[r2SCAN+rVV10] KNd₂CuS₄ [Cmcm, No. 63]: cell volume per atom = 24 Å^3/atom [lab value: volume = 24.27 Å³/atom (diffraction)]
[r2SCAN+rVV10] Zr₃AlC₂ MAX phase: cell volume per atom = 16 Å^3/atom
[r2SCAN+rVV10] NaCuS2 [P21/c]: cell volume per atom = 20 Å^3/atom
[r²SCAN] ScMg₃Au₂ [Pmc2₁, No. 26]: cell volume per atom = 20 Å^3/atom
[r²SCAN] B2 LaSb, spin-restricted: cell volume per atom = 31 Å^3/atom [lab value: LaSb (Fm-3m): volume = 33.93 Å³/atom (diffraction)]
[r²SCAN] Nd₂SbO₂ [I4/mmm, No. 139]: cell volume per atom = 22 Å^3/atom
[r²SCAN] delta-TaON: cell volume per atom = 13 Å^3/atom [lab value: TaON (P21/c): volume = 10.66 Å³/atom (diffraction)]
[r²SCAN] ScZr₃Sb₂ [P4mm, No. 99]: cell volume per atom = 23 Å^3/atom
[r²SCAN] high-temperature clinoenstatite (MgSiO₃) [C2/c, No. 15]: cell volume per atom = 11 Å^3/atom [lab value: MgSiO3 (Pbca): volume = 10.40 Å³/atom (diffraction)]
[r2SCAN+rVV10] Li₅Ga₄ [P3̄m1, No. 164]: cell volume per atom = 15 Å^3/atom
[HSEsol] La₁₁YAu₁₂Bi₁₆ [P4̄, No. 81]: cell volume per atom = 27 Å^3/atom
[r2SCAN+rVV10] Rb₃InAs₂ [Ibam, No. 72]: cell volume per atom = 36 Å^3/atom
[r²SCAN] TbPd₅In₂ [I4/mmm, No. 139]: cell volume per atom = 17 Å^3/atom
[r2SCANh] Cu₃SbSe₄ [Pmn2₁, No. 31]: cell volume per atom = 23 Å^3/atom [lab value: Cu3SbSe4 (I-42m): volume = 22.59 Å³/atom (diffraction)]
[HSE] ScIn₇V₈O₃₂ [C2/m, No. 12], spin-restricted: cell volume per atom = 14 Å^3/atom
[r²SCAN] Sr2NiWO6 [I4/m]: cell volume per atom = 12 Å^3/atom [lab value: volume = 12.22 Å³/atom (diffraction)]
[r²SCAN] TlLa₇Nb₂₄O₇₂ [Cm, No. 8]: cell volume per atom = 14 Å^3/atom
[r2SCAN+rVV10] Cs₂UF₇ [P2₁/c, No. 14]: cell volume per atom = 20 Å^3/atom
[r²SCAN] Sc16OsW15N48 [P1]: cell volume per atom = 12 Å^3/atom
[r²SCAN] SrPt₂In₅ [Immm, No. 71]: cell volume per atom = 24 Å^3/atom
[r²SCAN] AcMgAgP₂ [P3m1, No. 156]: cell volume per atom = 23 Å^3/atom
[r2SCANh] Ba₁₆FeSc₇Mo₈O₄₈ [I4/mmm, No. 139]: cell volume per atom = 14 Å^3/atom
[r²SCAN] Th₄C₂O [R3̄m, No. 166]: cell volume per atom = 21 Å^3/atom
[r2SCANh] Cu₈Ga₇SbO₁₆ [Cm, No. 8], spin-restricted: cell volume per atom = 11 Å^3/atom
[HSE06+D3] Mg₂In₂Se₄S [P3̄m1, No. 164]: cell volume per atom = 24 Å^3/atom
[r2SCAN+rVV10] Sc₃TlO [Pm3̄m, No. 221]: cell volume per atom = 17 Å^3/atom
[r2SCAN+rVV10] LaGeS₃ [P2₁/c, No. 14]: cell volume per atom = 24 Å^3/atom
[r2SCAN+rVV10] Ba2ZnAs2 [Ibam]: cell volume per atom = 30 Å^3/atom [lab value: volume = 30.14 Å³/atom (200 K, diffraction)]
[r2SCAN+rVV10] Tl2PbBe2F8 [R-3m]: cell volume per atom = 14 Å^3/atom
[B3LYP] Cd11Pt(CN2)12 [C2/m]: cell volume per atom = 14 Å^3/atom
[PBE0] Ba₁₆Hf₇RuO₃₂ [P4/mmm, No. 123]: cell volume per atom = 17 Å^3/atom
[r²SCAN] Nb₂PdIn [Pmma, No. 51]: cell volume per atom = 18 Å^3/atom